At the r²SCAN level, NbW3 (Immm, orthorhombic) shows a resistivity at 300 K of 4.1 μΩ cm.

At the r2SCAN+D3(BJ) level, Hf3S5Se (R3, rhombohedral) shows an energy of formation of -1.83 eV per atom.

According to PET-OMat-S (machine-learned potential), Pb2MnTeO6 (Fm-3m, cubic) (remark: not the ground state) has a lowest optical phonon at the zone centre (negative if imaginary) of -142.3 cm⁻¹.

According to EAM (force field), Ti2PtAgAl2 (P-6m2, hexagonal) has an elastic constant C44 of 12.86 GPa, a Poisson's ratio (Hill average) of 0.381, a longitudinal speed of sound in a polycrystal of 4.230 km/s, a transverse speed of sound in a polycrystal of 1.857 km/s and an elastic Debye temperature of 242.2 K.

At the PBEsol level, BaCaSbF (P4/nmm) shows an energy of formation of -2.07 eV per atom.

At the MACE-MPA-0 (machine-learned potential) level, CoInO4 (P2_1/c, monoclinic) shows a highest zone-centre vibration of the computed cell of 576.6 cm⁻¹.

According to PET-MAD-S 1.6 (machine-learned potential), BaSrGa2 (P4/mmm, tetragonal) has an energy of formation of -0.42 eV per atom.

According to PET-OMat-S (machine-learned potential), CsVTe2 (C2/c, monoclinic) has an energy of formation of -0.63 eV per atom.

According to r²SCAN, Ti2TaRe3 (P3m1) has a resistivity times mean free path, ρλ (along c) of 11.96 10⁻¹⁶ Ω m².

According to WC, LiTlGeF6 (P312) has a computed smallest direct gap of 5.080 eV.

According to GW (G0W0@HSE06), In3GaP2As2 (Amm2) (+2.25% shear strain between [100] and [010]) has a computed smallest direct gap of 0.943 eV.

Measurements on unstrained GaAs (F-43m) find a volume of 22.59 Å³/atom (diffraction). According to N12-SX, gallium monoarsenide (+2.4% axial strain in the [111] direction) has a volume of 23.2 Å³ per atom.

According to r²SCAN, In2AlPSb2 (Cm, monoclinic) (under 2 GPa pressure) (remark: without LO-TO splitting) has a top optical phonon of 425 cm⁻¹.

According to PET-OMAD-S (machine-learned potential), SrAlPd2Ga (I-4m2) (remark: without LO-TO splitting) has a top optical phonon of 259 cm⁻¹.

At the PBEsol level, Rh3Sn (Pm-3m, cubic) (with the lattice vectors of Ni3Sn) shows an electron-phonon coupling constant λ of 0.277 and an electrons' mean free path at 300 K of 8.582 nm.

At the MACE-MPA-0 (machine-learned potential) level, K3EuBi2S6 (C2/m, monoclinic) shows an energy of formation of -1.08 eV per atom.

At the PBEsol level, V2WTa2 (R-3m) shows a volume of 15.3 Å³ per atom.

According to PBEsol, CsMgAuSeS (C2/m, monoclinic) has a volume of 27.6 Å³ per atom.

According to PET-OMat-S (machine-learned potential), ZrSn2C3 (Imm2, orthorhombic) has a bulk modulus of 126 GPa.

At the HSE06 level, Be2ZnCdS4 (Pm, monoclinic) (with the lattice vectors of Be2ZnCdSe4) shows a computed band gap of 3.08 eV.

At the PBEsol level, In2NAs (P-4m2, tetragonal) shows a volume of 21.1 Å³ per atom.

According to r²SCAN, LiThNTe (R-3m, rhombohedral) has a hole mass (harmonic mean over directions) of 0.624 m_e.

At the PBEsol level, Ta3Nb3Cd3Ag (Amm2, orthorhombic) shows a longitudinal speed of sound in a polycrystal of 4.264 km/s, a transverse speed of sound in a polycrystal of 2.208 km/s and an elastic Debye temperature of 279.4 K.

According to LDA, CuGe2P3 (Imm2, orthorhombic) (with the lattice vectors of CuGe2As3) has a density of states within about 0.2 eV of the Fermi level of 0.107 states/eV per atom.

At the MACE-MPA-0 (machine-learned potential) level, BaLaAgS3 (Cmcm, orthorhombic) (remark: without LO-TO splitting) shows a top optical phonon of 253 cm⁻¹.

At the LAK level, Co3Al2Ge2 (Immm, orthorhombic) ((100) plane strained biaxially by +1%, remaining dimensions unchanged) shows a density of states within about 0.2 eV of the Fermi level of 0.401 states/eV per atom.

According to PBEsol, Ag2SbAlTe4 (I-4, tetragonal) (remark: without LO-TO splitting) has a top optical phonon of 285 cm⁻¹.

According to MS-PBEl, A15 Ti3Ir (Pm-3n) (+3.6% biaxial strain in the (001) plane) has a density of states within about 0.2 eV of the Fermi level of 1.096 states/eV per atom, an energy relative to the unstrained cell of 13.42 meV/atom and a mean in-plane stress, positive in tension of 4.815 GPa.

At the SCAN level, Au4AgIn (C2/m, monoclinic) (+1.6% axial strain in the [001] direction) shows a density of states within about 0.2 eV of the Fermi level of 0.308 states/eV per atom.

At the LDA level, Ga3BP4 (R3m) shows a mean electron mass of 0.25 electron masses.

According to PBEsol, BeGaAlTe4 (I-4, tetragonal) (-0.8% (001) biaxial strain) has a computed smallest direct gap of 1.342 eV.

According to revPBE0, MgGeSe2 (R-3m, rhombohedral) has a computed band gap of 1.85 eV.